Simulation summary

Within GGA-PBEsol, La4NiPt3Si4 (C2) is found to have a volume of 21.1 Å³/atom.
Within Stillinger-Weber (force field), wurtzite ZnTe (P63mc) is found to have a volume of 28.4 Å³/atom. Experiment gives it a volume of 27.59 Å³/atom (diffraction).
HfFeIrIn (F-43m) (+2.4% biaxial strain in the (110) plane) was studied in vdW-DF, where its volume equals 17.4 Å³/atom.
Within GGA-PBEsol, NbRuNiAl (I-4m2) (under 6 GPa) is found to have a volume of 13.5 Å³/atom.
Ti3Zn2In (P4/mmm) was studied in r²SCAN, where its volume equals 16.4 Å³/atom.
Within HSE, antiperovskite Ti3InN is found to have a volume of 14.4 Å³/atom.
potassium tetrathiophosphate (K3PS4) (I-43m) was studied in AM05, where its volume equals 28.2 Å³/atom. Measurements on K3PS4 (Pnma) find a volume of 26.93 Å³/atom (diffraction).
Within GGA-PBEsol, ordered Cs1.5K0.5Te (P-4m2) is found to have a volume of 54.0 Å³/atom.